## Sc2SiSe (space group R-3m, #166)
HSE06 hybrid DFT results
calculated energy band gap: 0.00 eV

## Cd4MnTeSe4 (space group I-4, #82)
r2SCAN+rVV10 results
calculated energy band gap: 0.89 eV

## LiGeSbTe3 (space group P3m1, #156)
HSE06 hybrid DFT results
calculated energy band gap: 1.07 eV

## ScSbS3 (space group P21/m)
HSE06 hybrid DFT results
calculated energy band gap: 1.41 eV

## PbZn15Be16Se32 (space group I-4, #82)
B3LYP results
calculated energy band gap: 2.67 eV

## orthorhombic silicon(IV) selenide (space group Ibam, #72)
an optimally tuned hybrid with spin-orbit coupling results
calculated energy band gap: 3.53 eV
expt.: SiSe2 (phase not stated): band gap = 2.4 eV

## Mg7CdZn24O32 (space group P1, #1)
r2SCANh results
calculated energy band gap: 2.60 eV

## Ge32TeSe31 (space group Pm-3m, #221)
HSE06 hybrid DFT results
calculated energy band gap: 0.16 eV

## Ti2SnO6 (space group P42/mnm, #136)
HSE06 hybrid DFT results
calculated energy band gap: 3.32 eV

## MgHgTe2 (space group R3m, #160)
HSE06 hybrid DFT results
calculated energy band gap: 0.99 eV

## MgNb2O6 (magnesium metaniobate) (space group P42/mnm, #136)
HSE06 hybrid DFT results
calculated energy band gap: 3.63 eV
expt.: MgNb2O6 (Pbcn): optical gap = 4.2 eV (single crystal, 15 K, optical absorption edge)

## LaAsOS2 (space group P4/nmm)
HSE06 hybrid DFT results
calculated energy band gap: 0.81 eV

## LiCa4B3N6 (space group Im-3m)
an optimally tuned hybrid results
calculated energy band gap: 4.09 eV

## PbTi2O6 (space group Pbcn, #60)
HSE06 hybrid DFT results
calculated energy band gap: 3.43 eV

## CaZr(BO3)2 (space group R-3)
HSE06 hybrid DFT results
calculated energy band gap: 6.34 eV

## HfNb4C4 (space group I4/m, #87)
r2SCAN meta-GGA results
calculated energy band gap: 0.00 eV

## MgSnF6 (magnesium hexafluorostannate) (space group R-3, #148)
HSE06 hybrid DFT results
calculated energy band gap: 7.80 eV

## Sr2Zn3As2O2 (space group I4/mmm, #139)
HSE06 hybrid DFT results
calculated energy band gap: 1.49 eV

## beta-Ga2Se3 (space group Cc), start: r²SCAN
GW (G0W0@r2SCAN) results
calculated energy band gap: 2.45 eV
expt.: band gap = 1.96 eV (β, 300 K, indirect, electroabsorption)

## Mg8Sn8BiSb15 (space group C2, #5)
HSEsol results
calculated energy band gap: 0.96 eV

## AgMgF3 (space group R-3c, #167)
DD-r2SCANH with spin-orbit coupling results
calculated energy band gap: 6.79 eV

## BeSnP2 (space group I-42d)
HSE06 hybrid DFT results
calculated energy band gap: 1.65 eV

## CdSe (cadmium(II) selenide) (space group P3221, #154)
G0W0 with spin-orbit coupling results
calculated energy band gap: 1.31 eV
expt.: CdSe (hexagonal, P63mc): band gap = 1.74 eV

## Sr8CdMn3Ge8O4S24 (space group I-4, #82)
r2SCAN meta-GGA results
calculated energy band gap: 2.36 eV